Computed values

AgPdSn [Imm2]
functional: hybrid DFT (HSE06)
computed band-gap energy: 0.00 eV

AlB2N3 [Cmc21], at 8 GPa
functional: GW (G0W0 from r²SCAN)
computed band-gap energy: 6.14 eV

orthorhombic silicon(IV) sulfide [Ibam], +5.4% shear, axes [100] and [010]
functional: DSH
remark: doubtful: differences from other cells or methods may come from unequal k-meshes, smearings or other settings
computed band-gap energy: 4.72 eV

PNO2F6 [Cmmm], at 1 GPa
functional: HSE06+D3
computed band-gap energy: 5.43 eV

La-Ir-Cu compound LaIrCu [Imma]
functional: HSEsol
computed band-gap energy: 0.00 eV

B3As2Sb [I-4m2], +2% biaxial strain in the (001) plane
functional: MS2
computed band-gap energy: 0.91 eV

NaFeO6Cl [P312]
functional: DFT (PBEsol)
remark: doubtful: the gap is so narrow that the bands may be crossed or inverted
computed band-gap energy: 0.06 eV

CsCl-type ruthenium monosilicide
functional: vdW-DF-cx
computed band-gap energy: 0.00 eV
experimental value: RuSi (P213): band gap 0.31 eV (activated resistivity)

B2AsSb [P-4m2], +1.5% shear strain between [100] and [001]
functional: hybrid DFT (HSE06)
computed band-gap energy: 1.39 eV

ScYN2 [Pmmn]
functional: HSE12
computed band-gap energy: 1.32 eV

Cs4AuBr3 [Cmmm]
functional: DD-PBE0
computed band-gap energy: 5.14 eV

Sb4Se2S [R-3m], at 1.5 GPa
functional: LDA (VWN)
computed band-gap energy: 0.00 eV

Zr2TiTe6 (zirconium titanium telluride) [R-3]
functional: r²SCAN+rVV10
computed band-gap energy: 0.00 eV

SnGeSi6 [Pmm2], at 3 GPa
functional: hybrid DFT (HSE06)
computed band-gap energy: 0.71 eV

Al4S2TeSe3 [P1]
functional: GW (G0W0 from HSE06)
computed band-gap energy: 3.80 eV

Nb-Mo-Pt-Al compound NbMo4Pt2Al [P-4m2], at the lattice parameters of NbMo4Pt2Cu
functional: HISS
computed band-gap energy: 0.00 eV

ordered K0.4Li0.6I [C2/m]
functional: TASK
computed band-gap energy: 6.93 eV

Zr6CN5 [R32]
functional: hybrid DFT (HSE06)
computed band-gap energy: 0.00 eV

RbC2N2Br [C2/m], -2.25% (001) biaxial strain
functional: DSH
computed band-gap energy: 9.36 eV

Sc4In3N7 (scandium indium nitride) [R3m]
functional: DD-r²SCANH
computed band-gap energy: 1.94 eV

HfSe2BrCl [P1]
functional: HLE17
computed band-gap energy: 1.70 eV

Sn3PtS6Se2 [P3m1]
functional: HSE06+D3(BJ)
computed band-gap energy: 1.02 eV

Mg2HfTiN4 [P2/m], +1.5% uniaxial strain along [001]
functional: hybrid DFT (HSE06)
computed band-gap energy: 1.65 eV

In5B2NSb6 [R3m]
functional: DFT (PBEsol)
computed band-gap energy: 0.00 eV